InGaNAs in P3m1, #156, +0.5% isotropic strain within the (11-20) plane; MACE-MPA-0 (machine-learned potential); mean atomic volume 19.6 A^3/atom
ScLuO3 in P3m1, #156, +1.2% isotropic strain within the (0001) plane; GGA-PBE; unit-cell edge length a 3.526 Å; c 5.637 Å; ρ 7.330 g cm⁻³; mean nearest-neighbour distance 2.168 Å; shortest Sc nearest-neighbour distance 2.080 Å; maximum first-shell Sc–neighbour separation r_max 2.104 Å
Sn2GeSiO6 in R3; SevenNet-l3i5 (machine-learned potential); K_0 35 GPa
Pb2Si4CGe5 in P3m1, #156, 6 GPa; rVV10; mean atomic volume 20.6 A^3/atom
M-YNbO4; MACE-MPA-0 (machine-learned potential); mean atomic volume 12.9 A^3/atom; vs lab value: volume 12.36 Å³/atom (diffraction)
LuCoGe2O7 in Cmme, #67; r2SCAN meta-GGA; magnetic moment per atom 0.00 Bohr magnetons per atom
Au4Co5Sn3 in P3m1, #156; SevenNet-l3i5 (machine-learned potential); mean atomic volume 16.5 A^3/atom
1T-PtSe2 in P-3m1, #164; r²SCAN+D3(BJ) (remark: without LO-TO splitting); highest-frequency Γ mode without LO–TO splitting 228 1/cm
RhTi5Al6 in P4/mmm; DFT-LDA; density of states within about 0.4 eV of the Fermi energy 0.769 states/eV per atom
ordered Ge0.5Si2.5N4 in R-3m, #166, -2% isotropic strain within the (0001) plane; GGA-PBEsol; unit-cell edge length a 5.418 Å; c 13.68 Å; ρ 4.658 g cm⁻³; mean nearest-neighbour distance 1.795 Å; shortest N nearest-neighbour distance 1.750 Å; maximum first-shell N–neighbour separation r_max 1.934 Å
In6AlP4As3 in R3m, #160; DFT-LDA; formation enthalpy -0.25 eV/atom
Pb6ZnSe7 in R-3m, #166, uniaxial strain ε = +3.6% along [0001]; GGA-PBEsol; mean atomic volume 27.0 A^3/atom
ordered WS1.5Se0.5, two-dimensional crystal; r2SCAN meta-GGA; computed E_g^dir 1.845 eV
WSi in P-6m2, #187; GGA-PBE; lowest optical-branch frequency at the BZ center (negative for an imaginary mode) 324.1 1/cm
Fe3PdPtNi in P3m1, #156; r2SCAN meta-GGA (remark: doubtful: it includes the strain energy of another functional's geometry); formation enthalpy -0.06 eV/atom
InAuS3 in C2/c; r2SCAN meta-GGA; mean atomic volume 22.2 A^3/atom
CsPbSnI5 in Fmmm, #69, uniaxial strain ε = -0.5% along [010]; PET-OMAD-S (machine-learned potential); mean atomic volume 38.9 A^3/atom
ordered In0.5Ga0.5AlO3 in R3, #146, uniaxial strain ε = +3% along [11-20]; HSE06@PBE; computed energy gap 4.29 eV
ordered Cd0.5Zn0.5S0.5Se0.5 in Cm, #8; HSE06@PBE; computed E_g^dir 1.904 eV; vs lab value: Cd0.5Zn0.5S0.5Se0.5 (wurtzite, P63mc): band gap 2.43 eV (film, 300 K, optical transmission)
ordered Hf0.25Ti0.25Zr0.5O2 in I-42m, #121, uniaxial strain ε = -0.75% along [001]; r2SCAN meta-GGA; ⟨ε_⊥⟩ 0.127 %
Ba2PbSn3O9 in P4/mmm, #123, 5 GPa; GGA-PBE; electron effective mass m* 0.21 mₑ
InGa5P3As3 in Cm, #8, -1.5% isotropic strain within the (001) plane; GGA-PBEsol; unit-cell edge length a 14.51 Å; unit-cell edge length b 3.905 Å; c 9.581 Å; ρ 4.964 g cm⁻³; mean nearest-neighbour distance 2.387 Å; shortest P nearest-neighbour distance 2.332 Å
GaCrP in P-62m, #189; GGA-PBEsol; magnetic moment per atom 0.15 Bohr magnetons per atom
ordered Mg0.2Cd0.4Zn0.4S in R3m, #160; PET-OMat-S (machine-learned potential); mean atomic volume 23.1 A^3/atom
HfWN2 in P3m1, #156; SevenNet-0 (machine-learned potential); Hill shear modulus 107.7 GPa; Hill-averaged Young's modulus 291.8 GPa; elastic constant C11 465.2 GPa; elastic constant C12 255.3 GPa; elastic constant C13 230.0 GPa; elastic constant C33 702.1 GPa
Fe3Co3Ni4 in P4mm, #99, +2% strain along [001], no Poisson relaxation; GGA-PBE; mean nearest-neighbour distance 2.491 Å; shortest Fe nearest-neighbour distance 2.495 Å; maximum first-shell Fe–neighbour separation r_max 2.573 Å
CSi3O8 in C2/m, #12; MACE-MPA-0 (machine-learned potential) (remark: without LO-TO splitting); highest-frequency Γ mode without LO–TO splitting 1002 1/cm
TiSiO4 in P2; rigid-ion Morse (force field) (remark: without LO-TO splitting); highest-frequency Γ mode without LO–TO splitting 1041 1/cm
SiC in Cm; GGA-PBEsol; density of states within about 0.2 eV of the Fermi energy 0.162 states/eV per atom
CdGe2SnO5 in P3m1, #156; optB88-vdW; computed energy gap 0.00 eV
Sc5Al2P7 in C2/m, #12, +1% isotropic strain within the (010) plane; r2SCAN meta-GGA; density of states within about 0.4 eV of the Fermi energy 0.110 states/eV per atom; energy relative to the unstrained structure 2.503 meV atom⁻¹; average in-plane stress (tensile positive) 2.260 GPa
TiVO4 in I-4m2, #119, +2.4% isotropic strain within the (001) plane; GGA-PBE; mean atomic volume 11.5 A^3/atom